1. Mn2SiW (P4/mmm, no. 123), neutral W vacancy defect (VW), 32-site supercell: DFT (PBEsol) (remark: doubtful) total spin magnetic moment of the cell 5.994 μB
2. AlIrLa (Pnma, no. 62): vdW-DF-cx density of states N(E) averaged over approximately E_F ± 0.4 eV 0.608 states/eV per atom
3. Mo3Se8V (Pmm2, no. 25), neutral Mo vacancy defect (Va_Mo) (site 3 of 3), 24-atom supercell, referenced to the pure elements: MACE-MPA-0 (machine-learned potential) (remark: doubtful: it includes the strain energy of another functional's geometry) defect formation enthalpy ΔH_f 3.8 eV
4. CHfNZr (P3m1, no. 156): AM05 (remark: doubtful: it includes the strain energy of another functional's geometry) ΔH_f -1.4 eV atom⁻¹
5. BrSbSr2(101) (I41/amd, no. 141), t_film = 5.8 Å: r²SCAN+D4+SOC γ_surf 0.5 J m-2
6. 2H-tungsten(IV) telluride (P63/mmc, no. 194), substitutional Ru impurity at the W site (RuW), Ru doping level: 12.5%: hybrid DFT (HSE06) calculated largest eigenvalue gap in the neighborhood of the Fermi level 0.683 eV, calculated ε(lowest unoccupied) − ε(highest occupied) 0.683 eV [experimental value: WTe2 (1T' monolayer, Pmn21): band gap = 0.06 eV (monolayer, film, doped, ARPES)]
7. HfS9SeSn4 (Cm, no. 8), ultrathin sheet, 2-layer slab: SG4 conduction band minimum below the vacuum level 5.5 eV
8. Lu2Te3 (Fddd), (001) surface, 12.6 Å film: WC (remark: doubtful: it includes the strain energy of another functional's geometry) γ_surf 0.4 J m-2
9. Ni6TaV2Zn3 (Cmmm, no. 65): DFT (PBEsol) mean atomic volume 12 A^3/atom
10. Bi4GeSTe6 (P-3m1, no. 164), substitutional Cl impurity at the Te site (ClTe) (site 3 of 3), 1 out of 18: rVV10 energy of substitution -0.7 eV
11. KO2Sc(11-20) (P63/mmc, no. 194), t_film = 4.8 Å: r²SCAN+D3(BJ) calculated direct gap E_g,dir 2.655 eV
12. CuLa3(100) (Imm2, no. 44), t_film = 7.2 Å: BEEF-vdW density of states N(E) averaged over approximately E_F ± 0.2 eV 1.376 states/eV per atom
13. As2Ga3N (C2221, no. 20), substitutional Pb impurity at the Ga site (PbGa) (next to 2 N), 1 out of 12: PET-OMat-S (machine-learned potential) energy of substitution 1.8 eV
14. BaO6RhTe(11-20) (P312, no. 149), t_film = 5.2 Å: HISS (remark: doubtful: this k-mesh is coarse for a metal) ionisation energy 7.5 eV
15. La2Cu4GeP3 (P-4m2): DFT (PBEsol) density of states N(E) averaged over approximately E_F ± 0.4 eV 0.189 states/eV per atom
16. Mo5Nb6Pt (Immm, no. 71): PET-OMat-S (machine-learned potential) mean atomic volume 17 A^3/atom
17. CdO14Pb3Ta4 (R-3m, no. 166): DFT (r2SCAN) CBM effective mass 0.94 m_e
18. NaSSeY(11-20) (R3m, no. 160), t_film = 8.0 Å: HISS ionisation energy 5.8 eV
19. Ge3N4 (P31c), Co substituting for Ge (site 1 of 2), 1 in 12: r²SCAN+rVV10 calculated largest eigenvalue gap in the neighborhood of the Fermi level 0.486 eV, calculated ε(lowest unoccupied) − ε(highest occupied) 0.482 eV
20. MgO6TaV (Cm, no. 8): DFT (r2SCAN) mean atomic volume 12 A^3/atom
21. Ca2BeN2 (I4/mmm): DFT (PBEsol) calculated electronic band gap 1.0 eV
22. BaO6W2 (C2/m, no. 12), substitutional vanadium impurity at the W site, 1 out of 8: DFT (PBEsol) energy of substitution -0.2 eV
23. OSiY (R-3m, no. 166): DFT (r2SCAN) ΔH_f -2.4 eV atom⁻¹
24. AsS2Sc3 (P-3m1, no. 164): DFT-LDA density of states N(E) averaged over approximately E_F ± 0.4 eV 0.457 states/eV per atom
25. HfVO4 (P21/c), (001) surface, 4.9 Å film: DFT (r2SCAN) mean distance to the closest neighbouring atom 1.889 Å, film thickness (nucleus to nucleus) 4.166 Å, shortest nearest-neighbor distance 1.715 Å
26. ClCuI(100) (P-1, no. 2), t_film = 12.1 Å: HISS density of states N(E) averaged over approximately E_F ± 0.2 eV 0.564 states/eV per atom
27. GdPtSi (I41md, no. 109): SevenNet-l3i5 (machine-learned potential) ΔH_f -1.2 eV atom⁻¹
28. ThSi2-type YSi2 (I41/amd), Pb substituting for Y, 1 in 10: DFT (PBEsol) energy of substitution 3.7 eV
29. Ag6Al4Y (P-6m2, no. 187), substitutional Au impurity at the Ag site (AuAg) (11-fold site), 1 out of 18: hybrid DFT (HSE06) energy of substitution -0.7 eV
30. double perovskite La2LiMoO6: hybrid DFT (HSE06) calculated largest eigenvalue gap in the neighborhood of the Fermi level 2.218 eV, calculated ε(lowest unoccupied) − ε(highest occupied) 1.637 eV, largest on-site spin moment 0.563 μB
31. BaAuSbSe3 (P21/m): DFT (r2SCAN) unit-cell parameter a 8.550 Å, cell length b 4.104 Å, unit-cell parameter c 10.15 Å
32. Ir2LaMg4(100) (P42/mnm, no. 136), t_film = 8.4 Å: DFT (r2SCAN) γ_surf 1.3 J m-2